Calculated properties

We ran PBEsol+U on the (100) surface of HfVO4 (P2_1) (d_slab = 9.6 Å) and found that its magnetic moment per atom is 0.2 μB per atom.
Experimentally, HgTe (F-43m) has an electron affinity of 5.5 eV. We ran DFT-PBE on the (110) surface of coloradoite (HgTe) (d_slab = 9.4 Å) and found that its electron affinity χ is 4.3 eV.
We ran MACE-MPA-0 (machine-learned potential) on ordered GaP0.8Sb0.2 (Imm2) (remark: without LO-TO splitting) and found that its highest-frequency Γ mode without LO–TO splitting is 353 cm⁻¹.
We ran DFT (LDA) on CdAlGaSe4 (I-4) and found that its electron band mass is 0.15 m_0.
When In6Te2Se3S (Cm) is calculated with PET-OMAD-S+D3(BJ) (machine-learned potential), the lowest ω_opt(Γ) (< 0 if imaginary) is 30.53 cm⁻¹.
When Ni substituting for Fe in CrFeO3 (R-3) (sublattice concentration 1/8) is calculated with PBE+U, the total magnetic moment per cell is 14 μB and the largest local spin magnetic moment μ_spin is 4.197 μB.
We ran DFT-PBE on ScInN2 (P-4m2) and found that its density is 5.081 g/cm^3, its mean distance to the closest neighbouring atom is 2.133 Å, its average distance between Sc and its 4 nearest neighbours is 2.112 Å and its average distance between In and its 4 nearest neighbours is 2.194 Å.
We ran DFT-PBEsol on a neutral vacancy on the Ge sublattice (site 2 of 2) in GeSi2N4 (Pm) (28 atoms per supercell) and found that its avg. 1NN radial relaxation around the defect (+ outward, − inward) is -0.002 Å and its maximum host-atom displacement is 0.162 Å.
When KYC4 (C2/m) is calculated with DFT-PBE, the unit-cell parameter a is 8.305 Å, the unit cell dimension b is 3.847 Å, the c lattice constant is 7.590 Å, the density is 2.662 g/cm^3, the mean distance to the closest neighbouring atom is 1.764 Å and the lattice angle β of the conventional cell is 115.1 degrees.
When Al substituting for Ge in LaPd2Ge2 (Fmmm) (+1.6% biaxial strain in the (110) plane (indexed on the ordered cell), 25% Al doping) is calculated with DFT-PBE, the D(E) averaged from about 0.4 eV below to about 0.4 eV above EF is 0.646 states/eV per atom.
We ran DFT-r2SCAN on Ge substituting for In in InGa3S6 (R3) (1 in 4) and found that its theoretical HOMO-LUMO energy gap ΔEHL is 0.000 eV.
When Al2Cd (I4/mmm) is calculated with DFT-PBEsol (remark: doubtful: it includes the strain energy of another functional's geometry), the E_form is 0.1 eV/atom.
We ran DFT-PBEsol on the (10-10) surface of wurtzite CdS (P63mc) (14.3 Å film) and found that its E_surf is 0.4 J m-2.
When the (001) surface of FeSb2 (Pnnm) (d_slab = 7.8 Å) is calculated with MACE-MPA-0 (machine-learned potential), the E_surf is 0.9 J m-2.
We ran HSE06@PBE on Cs2HF (R-3m) and found that its theoretical Eg (direct) is 4.537 eV.
Experimentally, GaTe (C2/m) has a = 17.404, b = 4.077, c = 10.456 Å (on the paper's own axes) and a density of 5.44 g/cm³ (monoclinic). When monoclinic GaTe is calculated with PBE+D3(BJ), the unit-cell parameter a is 17.09 Å, the unit cell dimension b is 4.107 Å, the c lattice constant is 10.35 Å, the density is 5.551 g/cm^3, the mean distance to the closest neighbouring atom is 2.561 Å and the lattice angle β of the conventional cell is 102.8 degrees.
When a neutral vacancy on the Ge sublattice (site 2 of 6) in Ge3Si2C (Cm) (36-atom simulation cell, with respect to the elemental phases) is calculated with LAK (remark: doubtful: it includes the strain energy of another functional's geometry), the ΔEf is 1.0 eV.
We ran DFT-HSE06 on the (11-20) surface of NaSnN (P6_3mc) (d_slab = 6.6 Å) and found that its IP is 3.8 eV.
When the (11-20) surface of TiWCP (R3m) (d_slab = 6.3 Å) is calculated with DFT-PBEsol, the E_surf is 2.4 J m-2.
We ran PET-OMat-S (machine-learned potential) on the (0001) surface of Te-I (d_slab = 15.9 Å) and found that its E_surf is 0.4 J m-2.
Experiment gives the (110) surface of Cu (Fm-3m) a work function of 4.7 eV (fcc, (110) face). We ran WC on the (110) surface of Cu (Fm-3m) (6.3 Å film) and found that its work function φ is 4.5 eV.
When ordered AlP0.6As0.4 (Imm2) is calculated with DFT-r2SCAN, the theoretical Eg (direct) is 1.650 eV.
In the lab, AgCl (Fm-3m) shows a volume of 21.33 Å³/atom (diffraction). We ran PET-OMAD-S (machine-learned potential) on rock-salt AgCl (Fm-3m) and found that its mean atomic volume is 20 Å³ per atom.
We ran DFT-r2SCAN on the (10-10) surface of CrF3 (R-3c) (d_slab = 4.3 Å) and found that its electron affinity χ is 5.8 eV.
We ran DFT-PBE on LaYTa2O8 (P2) and found that its mean atomic volume is 13 Å³ per atom.
In the lab, ZrO2 (phase not stated) shows an electron affinity of 2.4 eV. We ran HSE06@PBE on the (100) surface of t-ZrO2 (d_slab = 10.8 Å) and found that its electron affinity χ is 1.5 eV.
When Cd4HgTe3Se2 (Imm2) is calculated with PET-OMat-S+D3(BJ) (machine-learned potential), the mean atomic volume is 32 Å³ per atom.
We ran DFT-PBEsol on a neutral vacancy on the N sublattice in rock-salt InN (N-rich environment, 32 atoms per supercell) and found that its ΔEf is 1.4 eV.
We ran DFT-PBE on the (100) surface of ordered Sc0.6In0.4N (C2/m) (d_slab = 9.2 Å) and found that its work function φ is 5.1 eV.
We ran r²SCAN+rVV10 on a neutral Na vacancy in NaCrSe2 (R-3m) (28-atom cell) (remark: doubtful: the moment doesn't fit the electron count, so bands are partly filled on this k-mesh) and found that its total magnetic moment per cell is 20.15 μB and its largest local spin magnetic moment μ_spin is 3.134 μB.
We ran PBEsol+D3(BJ) on MgGeBr6 (R3) and found that its electron band mass is 0.55 m_0.
When a neutral vacancy on the P sublattice (site 4 of 6) in Ga2AlP3 (P3m1) (36 atoms per supercell) is calculated with HSE03, the theoretical widest gap in the density of states around EF is 0.860 eV, the theoretical HOMO-LUMO energy gap ΔEHL is 0.000 eV and the largest local spin magnetic moment μ_spin is 0.129 μB.